DFT (PBEsol) gives N1 O2 Sb1 Sr1 [Ima2] a volume per atom of 13.2 Å3/atom. DFT (PBEsol) predicts that BaFeO3 [Pm-3m] (-0.75% biaxial strain in the (001) plane) has a volume per atom of 11.6 Å3/atom. Experimentally, unstrained BaFeO3 (R3m) has a volume of 13.08 Å³/atom (293 K, diffraction). HSE06 hybrid DFT gives Ca3 F2 Ge1 [Cmcm] a volume per atom of 21.8 Å3/atom. HISS gives Ti5TaAl2C4 [P-3m1] a volume per atom of 12.5 Å3/atom. r2SCAN meta-GGA predicts that Y3Ag3ZrTe8 [R-3m] has a volume per atom of 30.8 Å3/atom. HSE06 hybrid DFT predicts that Ag1 Au1 Ca1 La1 [F-43m] has a volume per atom of 26.2 Å3/atom. DFT (PBEsol) gives C1 N3 Ti1 W3 [P4mm] a volume per atom of 10.0 Å3/atom. r2SCAN meta-GGA predicts that Au2 Mg1 S1 Se3 Sn1 [Cm] has a volume per atom of 26.0 Å3/atom. PET-OMAD-S+D3(BJ) (machine-learned potential) predicts that beta-HgS [F-43m] ((001) in-plane biaxial strain of +1%) has a volume per atom of 24.6 Å3/atom. Experimentally, unstrained HgS (F-43m) has a volume of 25.05 Å³/atom (diffraction). PBE0 predicts that K1 O2 Y1 [P63/mmc] has a volume per atom of 16.0 Å3/atom. MS-B86bl gives O2 W1 [Fm-3m] ((001) in-plane biaxial strain of -0.5%) a volume per atom of 10.0 Å3/atom. As measured, unstrained O2 W1 (P21/c) has a volume of 11.09 Å³/atom (diffraction). PET-OMAD-S (machine-learned potential) predicts that CsCl-type ZnY has a volume per atom of 21.8 Å3/atom. Measurements on it find a volume of 22.90 Å³/atom (diffraction). DFT (PBEsol) gives Ga2 Mn1 Ni3 [P-3m1] a volume per atom of 11.7 Å3/atom. r2SCAN meta-GGA gives S2 Se1 Te1 Zn4 [Cm] a volume per atom of 22.5 Å3/atom. HISS predicts that Mg1 N1 S1 Sc1 [P4/mmm] has a volume per atom of 14.2 Å3/atom. HSE06 hybrid DFT gives Ga1 Hg3 Sr1 [I4mm] (under uniaxial strain of -0.75% in the [100] direction) a volume per atom of 25.6 Å3/atom. DFT-LDA predicts that As1 Li1 Sr1 [P4/nmm] has a volume per atom of 22.0 Å3/atom. In the lab, As1 Li1 Sr1 (Pnma) shows a volume of 23.13 Å³/atom (295 K, diffraction). MACE-MPA-0 (machine-learned potential) gives Cu3 Ga2 Ir4 [P-3m1] a volume per atom of 13.6 Å3/atom. PET-MAD-S 1.6+D3(BJ) (machine-learned potential) gives Ra4 S3 Se3 Sr2 [C2] a volume per atom of 34.3 Å3/atom. HSE06 hybrid DFT gives V3Al [P4/mmm] a volume per atom of 13.6 Å3/atom. HSE12s predicts that La1 N1 Ru2 Si2 [I4/mmm] (under uniaxial strain of +1.5% in the [110] direction) has a volume per atom of 15.8 Å3/atom. r2SCAN meta-GGA predicts that Mg1 N1 Zr3 [Pm-3m] has a volume per atom of 18.5 Å3/atom. DFT (PBEsol) gives K1 Mg2 Rb1 Sb2 [P4mm] a volume per atom of 32.4 Å3/atom. r2SCAN meta-GGA predicts that Mo1 Ta1 Ti1 W1 [P4mm] has a volume per atom of 16.3 Å3/atom. PET-MAD-S 1.6 (machine-learned potential) gives Sn2PbSi5 [P-42m] a volume per atom of 26.0 Å3/atom. r2SCAN meta-GGA gives C1 Mg1 N2 [R-3m] ((11-20) in-plane biaxial strain of -1%) a volume per atom of 10.7 Å3/atom. DFT (PBEsol) predicts that Na3H2At [I4/mmm] (-1% biaxial strain in the (001) plane) has a volume per atom of 20.4 Å3/atom. OFR2 gives ZrCu2Ga [Fm-3m] a volume per atom of 14.5 Å3/atom. AFQMC gives zinc-blende ZnSe a volume per atom of 22.7 Å3/atom. Measurements on it find a volume of 22.55 Å³/atom (diffraction). DFT (PBEsol) gives GaAl2P2Sb [I-4m2] (at 1 GPa) a volume per atom of 22.7 Å3/atom. DFT (PBEsol) predicts that CoGe [P6/mmm] has a volume per atom of 13.4 Å3/atom. r2SCAN meta-GGA gives CoNiGa2 [P4/mmm] a volume per atom of 11.9 Å3/atom.